Formula & Symmetry & Theory & Volume [Å³ per atom] & measured \\
\hline
AcThFe$_{4}$Ge$_{4}$ & C2/m, No. 12 & DFT-r2SCAN & 18.7 & - \\
FeIn$_{2}$SiSe$_{6}$ & P6$_{3}$/mcm, No. 193 & r2SCAN+rVV10 & 24.5 & - \\
Sr$_{3}$NiO$_{5}$ & P4/mmm, No. 123 & r2SCAN+U & 13.9 & - \\
Co2Pd2Zn3 & I4/mmm & DFT-r2SCAN & 13.0 & - \\
Hf2Ag3B3 & Cmcm & DFT-r2SCAN & 13.3 & - \\
Cu$_{5}$MoO$_{4}$ & P$\bar{1}$, No. 2 & DFT-r2SCAN & 13.4 & - \\
SrZnAl$_{2}$S$_{5}$ & Pna2$_{1}$, No. 33 & DFT-r2SCAN & 22.9 & - \\
Ru$_{2}$IrO$_{6}$ & P4$_{2}$/mnm, No. 136 & DFT-r2SCAN & 10.5 & - \\
Ni$_{3}$GaP$_{3}$ & Imm2, No. 44 & r2SCAN+rVV10 & 15.2 & - \\
AuAl5Si4 & P3 & DFT-r2SCAN & 18.6 & - \\
YSc$_{4}$N$_{5}$ & I4/m, No. 87 & DFT-r2SCAN & 12.1 & - \\
VIr & Pm$\bar{3}$m, No. 221 & DFT-r2SCAN & 14.1 & VIr (P4/mmm): volume 13.79 Å³/atom (diffraction) \\
MnGeSi$_{2}$N$_{5}$ & P$\bar{1}$, No. 2 & DFT-r2SCAN & 11.1 & - \\
ThMn$_{3}$Ni$_{2}$ & P6/mmm, No. 191 & DFT-r2SCAN & 16.2 & - \\
ordered In$_{0.5}$Al$_{1.5}$S$_{3}$ & P3$_{1}$, No. 144 & DFT-r2SCAN & 22.8 & - \\
PtTiF$_{4}$ & P4/nmm, No. 129 & r2SCAN+U & 16.1 & - \\